When Sr2HfS4 (space group Pbam) is calculated with r2SCANh, the calculated E_g is 2.46 eV.
We ran r2SCAN on Cd2OS (space group I-42d) and found that its formation enthalpy is -0.96 eV per atom.
When Sc2Pd3Ga(10-14) (space group P-3m1) is calculated with r2SCAN, the surface energy γ is 1.23 J/m^2.
When the (001) surface of Nb2NiAs (space group P21/m) (no spin) is calculated with r2SCAN, the work function Φ is 3.39 eV.
We ran r2SCAN on Hf5Ge2Si2 (space group Pnma) and found that its mass density is 11.12 g/cm^3, its decomposition energy ΔE_d (compound minus competing phases) is -10 meV atom⁻¹, its atomization energy per atom is 6.25 eV per atom and its N(E_F) is 0.40 per eV per atom.
As measured, ScN (Fm-3m) has a density of 4.2 g/cm³. As measured, ScN (rock-salt, Fm-3m) has a cohesive energy of 6.7 eV per atom. We ran r2SCAN+rVV10 on B1 ScN (no spin) and found that its mass density is 4.33 g/cm^3 and its atomization energy per atom is 6.76 eV per atom.
We ran r2SCAN on Mo32C15 (space group P2) (no spin) and found that its formation enthalpy is -0.12 eV per atom.
We ran r2SCAN on PdF2-type MgF2(311) and found that its surface energy γ is 0.86 J/m^2.
When the (113) surface of Pd7Se2 (space group P21/c) is calculated with r2SCAN, the work function Φ is 4.99 eV.
We ran r2SCAN on Y3Pd4(3-2-12) (space group R-3) and found that its work function Φ is 3.44 eV.
When MgZr2N3 (space group C2/m) is calculated with r2SCAN, the magnetic moment per atom is 0.00 μ_B/atom.
We ran r2SCAN+rVV10 on neutral v_Al in AgAlTe2 (space group I-42d) (Al-rich) and found that its formation enthalpy is 3.29 eV.
We ran r2SCAN+rVV10, against HSE06's band edges on Co_V in β-V2O5 (space group P21/m) and found that its donor level below the CBM is 1.70 eV, its acceptor charge transition level referenced to the VBM is 1.59 eV, its trap depth of the deepest defect level, relative to the nearest band edge is 1.31 eV, its defect luminescence band maximum is 0.83 eV and its classical barrier for nonradiative carrier capture is 0.23 eV.
We ran r2SCAN on neutral v_In in BaInP (space group Pnma) (In-rich) and found that its formation enthalpy is 0.87 eV.
We ran r2SCAN+rVV10 on P2S7 (space group P-1) and found that its magnetic moment per atom is 0.00 μ_B/atom.
We ran r2SCAN, harmonic on thortveitite-type Sc2Ge2O7 and found that its lowest Γ-point optical phonon frequency (r2SCAN, negative if imaginary) is 32 1/cm, its r2SCAN wavenumber of the highest optical mode at Γ excluding the non-analytical term is 1031 1/cm, its lowest cell-doubling phonon frequency (r2SCAN, negative if imaginary) is -44 1/cm, its largest imaginary phonon frequency (r2SCAN, given as negative, 0 if none) is -44 1/cm and its maximum phonon wavenumber at the r2SCAN level is 1077 1/cm.
When CaNd5Mg3(10-10) (space group P63/mcm) is calculated with r2SCAN, the work function Φ is 3.25 eV.
When Th2C(10-17) (space group R-3m) is calculated with r2SCAN+rVV10, the work function Φ is 2.92 eV.
When KCaI3 (space group Cmcm) is calculated with PBEsol ΔSCF, scaled to measurement, the position of the lowest-energy 4f-5d absorption band of trivalent cerium is 3.32 eV and the 5d-to-4f radiative transition energy of trivalent cerium is 3.16 eV.
When Co2Al9(10-2) (space group P21/c) (no spin) is calculated with r2SCAN, the work function Φ is 4.12 eV.
We ran r2SCAN on ScAl(BO3)2 (space group R-3) and found that its mass density is 3.53 g/cm^3, its decomposition energy ΔE_d (compound minus competing phases) is 2 meV atom⁻¹ and its atomization energy per atom is 6.82 eV per atom.
When Fe5B6 (space group Cmmm) is calculated with r2SCAN, the elongation ratio of the Wulff shape is 1.1, the flatness of the minimum-surface-energy crystal shape is 1.08, the weighted surface energy of the Wulff shape is 1.891 J/m^2 and the ΔE_f (5 nm particle) is -0.062 eV per atom.
When Ga2SiS (space group P-4m2) is calculated with r2SCAN+rVV10, the donor level depth E_C − E_D (hydrogenic model) is 16.4 meV, the donor Bohr radius is 31.9 Å and the total (electronic + ionic) dielectric constant ε_0 for screening of a point charge is 13.8.
We ran r2SCAN on a neutral N vacancy in Na3CaMnN3 (space group C2/m) (N-rich) and found that its formation enthalpy is 0.39 eV.